Simulation summary

purple gold (AuAl2), -1.5% uniaxial strain parallel to [001] by PET-OMat-S (machine-learned potential) (remark: without LO-TO splitting) -> maximum zone-center phonon frequency (no LO-TO splitting) 243 cm^-1
LaInS3 (No. 156) by DFT-PBE (remark: without LO-TO splitting) -> maximum zone-center phonon frequency (no LO-TO splitting) 258 cm^-1
TaZrSi2 (No. 166), +2% equibiaxial strain in (0001), other strain components zero by DFT-PBEsol (remark: without LO-TO splitting) -> maximum zone-center phonon frequency (no LO-TO splitting) 350 cm^-1
SrSnBi2 (No. 139) by DFT-PBE (remark: without LO-TO splitting) -> maximum zone-center phonon frequency (no LO-TO splitting) 119 cm^-1
PbCd2F6 (No. 139) by DFT-PBEsol (remark: doubtful; without LO-TO splitting) -> maximum zone-center phonon frequency (no LO-TO splitting) 414 cm^-1
WVO4 (No. 65) by PET-OMat-S (machine-learned potential) (remark: doubtful: it relaxed to a cell whose proportions differ from the given one's by over 8%; without LO-TO splitting) -> maximum zone-center phonon frequency (no LO-TO splitting) 823 cm^-1
ordered AcZn0.5Hg0.5 (No. 225) by DFT-PBEsol (remark: without LO-TO splitting) -> maximum zone-center phonon frequency (no LO-TO splitting) 88 cm^-1
HgTlTe (No. 62) by optB88-vdW (remark: without LO-TO splitting) -> maximum zone-center phonon frequency (no LO-TO splitting) 91 cm^-1
NbMo (Pm-3m) by PET-OMat-S (machine-learned potential) (remark: without LO-TO splitting) -> maximum zone-center phonon frequency (no LO-TO splitting) 249 cm^-1
Ag4CuAuIn2 (No. 25) by DFT-PBE (remark: without LO-TO splitting) -> maximum zone-center phonon frequency (no LO-TO splitting) 158 cm^-1
zinc-blende GaSb (F-43m), +4.5% biaxial strain in the (001) plane by DFT-r2SCAN (remark: without LO-TO splitting) -> maximum zone-center phonon frequency (no LO-TO splitting) 209 cm^-1; vs lab value: unstrained GaSb (zinc blende, F-43m): highest zone-centre phonon = 225.6 cm⁻¹ (Raman scattering)
Al2Cu (No. 164) by DFT-r2SCAN (remark: without LO-TO splitting) -> maximum zone-center phonon frequency (no LO-TO splitting) 354 cm^-1
TiTaGe2Si2 (No. 22) by PET-OMat-S (machine-learned potential) (remark: without LO-TO splitting) -> maximum zone-center phonon frequency (no LO-TO splitting) 360 cm^-1
Ag2Cd (No. 139), (001) biaxial strain, ε = +0.75% by PET-OMAD-S (machine-learned potential) (remark: without LO-TO splitting) -> maximum zone-center phonon frequency (no LO-TO splitting) 138 cm^-1
In3P2As (No. 119) by PBE+D4 (remark: without LO-TO splitting) -> maximum zone-center phonon frequency (no LO-TO splitting) 318 cm^-1
MoSSe (No. 187), uniaxially strained by +1% along [0001], zero transverse strain by SevenNet-l3i5+D3(BJ) (machine-learned potential) (remark: without LO-TO splitting) -> maximum zone-center phonon frequency (no LO-TO splitting) 462 cm^-1; vs lab value: MoSSe (Janus 2H-type monolayer, P3m1): highest zone-centre phonon = 441 cm⁻¹ (monolayer, 298 K, Raman)
SnGeSTe (No. 160) by rev-vdW-DF2 (remark: without LO-TO splitting) -> maximum zone-center phonon frequency (no LO-TO splitting) 196 cm^-1
rutile SnO2, (001) biaxial strain, ε = +1% by DFT-PBE (remark: without LO-TO splitting) -> maximum zone-center phonon frequency (no LO-TO splitting) 691 cm^-1; vs lab value: unstrained SnO2 (rutile, P42/mnm): highest zone-centre phonon = 776 cm⁻¹ (B2g Raman)
2H delafossite CuInO2, strained +2.4% in shear between [11-20] and [0001] by PET-OMAD-S (machine-learned potential) (remark: without LO-TO splitting) -> maximum zone-center phonon frequency (no LO-TO splitting) 706 cm^-1; vs lab value: unstrained CuInO2 (3-layer polytype, R-3m): highest zone-centre phonon = 678 cm⁻¹ (powder, Raman)
PdLi3 (No. 221) by MACE-MPA-0 (machine-learned potential) (remark: without LO-TO splitting) -> maximum zone-center phonon frequency (no LO-TO splitting) 383 cm^-1
rock-salt MgS (Fm-3m), +5.4% shear strain between [001] and [110] by DFT-PBE (remark: without LO-TO splitting) -> maximum zone-center phonon frequency (no LO-TO splitting) 224 cm^-1; vs lab value: unstrained MgS (Fm-3m): highest zone-centre phonon = 240 cm⁻¹ (infrared spectroscopy)
rock-salt TaC (No. 225) by optB88-vdW (remark: without LO-TO splitting) -> maximum zone-center phonon frequency (no LO-TO splitting) 536 cm^-1
CuGaPCl (No. 160), +1.5% uniaxial strain parallel to [0001] by PET-MAD-S 1.6 (machine-learned potential) (remark: without LO-TO splitting) -> maximum zone-center phonon frequency (no LO-TO splitting) 397 cm^-1
ordered Mg0.5Hg0.5S (No. 160), uniaxially strained by -2.4% along [11-20], zero transverse strain by PBE+D3 (remark: without LO-TO splitting) -> maximum zone-center phonon frequency (no LO-TO splitting) 364 cm^-1